Simulation summary

HLE17 run on Sn4SSeTe2 (space group #160) (remark: doubtful) finished: hole mass (harmonic mean over directions) = 0.746 m_e
GGA-PBEsol run on Co4AlIn2Ge (space group #47), (001) in-plane biaxial strain of +1.5% finished: calculated band gap = 0.0 eV
MACE-MPA-0 (machine-learned potential) run on CdAg2SnTe4 (space group #121) (remark: without LO-TO splitting) finished: top optical phonon = 160 cm⁻¹
LDA run on Na2YScS4 (space group #10) (remark: doubtful) finished: mean electron mass = 0.58 electron masses
r²SCAN run on CuAsTe (space group Pmn21) finished: volume = 21 Å³ per atom
r²SCAN run on CoCu7 (space group #225) (remark: not the ground state) finished: net moment = 0.2 μB per atom
BEEF-vdW run on ordered Sn0.4Si0.1Ge0.5 (space group #8) finished: density of states within about 0.2 eV of the Fermi level = 0.054 states/eV per atom
r²SCAN run on Cd4SSe3 (space group R3m), -2% biaxial strain in the (0001) plane (remark: without LO-TO splitting) finished: top optical phonon = 281 cm⁻¹
AM05 run on ZrIn2Al (space group #119) finished: calculated band gap = 0.0 eV
r²SCAN run on Rb2AcLaSe4 (space group P2/m) finished: static permittivity = 11
r²SCAN run on BaReF6 (space group R-3) (remark: without LO-TO splitting) finished: top optical phonon = 641 cm⁻¹
AM05 run on Pd2AuZn3 (space group #123), at a pressure of 2.5 GPa finished: density of states within about 0.2 eV of the Fermi level = 0.290 states/eV per atom
r²SCAN+D3(BJ) run on TaWCSe2 (space group #156) finished: lowest optical phonon at the zone centre (negative if imaginary) = 106.8 cm⁻¹
optB86b-vdW run on MoRu2Cu (space group #139) finished: density of states within about 0.2 eV of the Fermi level = 1.069 states/eV per atom, mean Fermi velocity = 3.610 10⁵ m/s
r²SCAN run on antiperovskite Mn3ZnN finished: energy of formation = -0.4 eV per atom
optB86b-vdW run on HfAuIn (space group #216) finished: mean electron mass = 0.30 electron masses
r²SCAN run on CsBaBr3 (space group #62) finished: energy of formation = -2.4 eV per atom
r²SCAN run on InAl4P3As2 (space group Imm2), -3.6% biaxial strain in the (001) plane finished: volume = 22 Å³ per atom
GGA-PBEsol run on In6P3BiSb2 (space group #156) (remark: without LO-TO splitting) finished: top optical phonon = 303 cm⁻¹
TASK run on zinc-blende cadmium telluride, (110) in-plane biaxial strain of +1% finished: calculated band gap = 1.8 eV [lab value: unstrained CdTe (zinc blende, F-43m): band gap 1.5 eV]
RPA@r²SCAN run on ordered Mo0.5W0.5N (space group #187) finished: energy of formation = 0.1 eV per atom
GGA-PBEsol run on B3 beryllium selenide, (001) in-plane biaxial strain of -0.5% (remark: without LO-TO splitting) finished: top optical phonon = 513 cm⁻¹ [lab value: BeSe (F-43m): highest zone-centre phonon 501 cm⁻¹ (film, Raman scattering)]
GGA-PBEsol run on TiMg (space group #129) (remark: doubtful) finished: density of states within about 0.2 eV of the Fermi level = 0.576 states/eV per atom, mean Fermi velocity = 2.879 10⁵ m/s
GGA-PBEsol run on BeCd5Se2Te4 (space group P3m1) (remark: doubtful) finished: lattice thermal conductivity along the c axis at 300 K = 2.461 W/(m K)
r²SCAN+rVV10 run on Ca2LaNbO6 (space group #87) finished: mean electron mass = 0.96 electron masses
GGA-PBEsol run on Ge3SeTe2 (space group #156) finished: lattice constant a = 4.085 Å, lattice constant c = 10.23 Å, density = 6.200 g/cm³, mean distance to the nearest neighbour = 2.781 Å
r²SCAN run on molybdenum diphosphide (space group #12), (001) in-plane biaxial strain of -3% finished: lowest optical phonon at the zone centre (negative if imaginary) = 190.5 cm⁻¹
PET-OMAD-S (machine-learned potential) run on lutetium niobate (space group #13) finished: volume = 12 Å³ per atom
HSE06 run on Rb2LiAsF6 (space group #225) finished: calculated band gap = 6.0 eV
GGA-PBEsol run on Ru5Pt3 (space group #187) finished: volume = 14 Å³ per atom
r²SCAN run on Be4Se3O (space group #215) finished: static permittivity = 10
HISS run on ZnSnSb2 (space group I-42d), +1.5% biaxial strain in the (110) plane finished: volume = 32 Å³ per atom